First-principles data

TiHfPb<sub>2</sub>O<sub>6</sub> (space group P4/mmm)
functional: HSEsol
calculated minimum direct band gap: 2.767 eV

SrHfO3 (space group P63/mmc), on the lattice of SrTiO3
functional: HSE06
calculated minimum direct band gap: 4.922 eV
measured: SrHfO3 (Pnma): band gap = 6.1 eV (film, spectroscopic ellipsometry)

AlAg (space group P4/mmm)
functional: r²SCAN
DOS within ~0.2 eV of E<sub>F</sub>: 0.347 states/eV per atom
⟨v<sub>F</sub>⟩: 9.260 10⁵ m/s

zinc-blende BeSe, uniaxial strain ∥ [110]: -1%
functional: LDA
strain energy per atom: 0.813 meV/atom
uniaxial tensile stress (negative in compression): -1.482 GPa

Ga<sub>4</sub>TeSe<sub>3</sub> (space group P3m1), (0001) biaxial strain, ε<sub>∥</sub> = +1%, ε<sub>⊥</sub> = 0
functional: PBE+D3(BJ)
mean nearest-neighbor separation: 2.500 Å
shortest bond length from Te to its first coordination sphere: 2.631 Å
longest Te bond length in the first coordination shell: 2.631 Å

chalcopyrite CdGeP<sub>2</sub>
functional: r²SCAN
calculated VBM–CBM gap: 1.24 eV
measured: band gap = 1.7 eV (single crystal, absorption edge and electroreflectance)

SnHf<sub>2</sub>S<sub>3</sub>Se<sub>3</sub>, 2D form
functional: GGA-PBE
calculated VBM–CBM gap: 0.65 eV

MoTiS<sub>2</sub>Te<sub>2</sub> (space group P-6m2), biaxial ε<sub>∥</sub> = +1.5%, (0001) plane
functional: LDA
DOS within ~0.2 eV of E<sub>F</sub>: 0.682 states/eV per atom
strain energy per atom: 2.971 meV/atom
mean in-plane stress σ<sub>∥</sub> (positive = tensile): 1.510 GPa

WO3 (space group Pm-3m)
functional: PET-OMat-S (machine-learned potential)
VRH shear modulus G: 125.2 GPa
VRH Young's modulus: 315.7 GPa
ν<sub>H</sub>: 0.261
isotropic aggregate V<sub>P</sub>: 7.591 km/s
shear sound speed (polycrystalline): 4.321 km/s
Debye temperature from elastic constants: 588.4 K
measured: WO3 (phase not stated): Debye temperature = 380 K (1 to 55 K, calorimetric, heat capacity)

Ti<sub>5</sub>HfN<sub>6</sub> (space group P-6m2)
functional: r²SCAN
calculated VBM–CBM gap: 0.00 eV

ZnTeO4 (space group F-43m)
functional: PBE0@PBE
calculated VBM–CBM gap: 4.34 eV

Sn2CGe (space group P-6m2)
functional: LDA
DOS within ~0.2 eV of E<sub>F</sub>: 0.664 states/eV per atom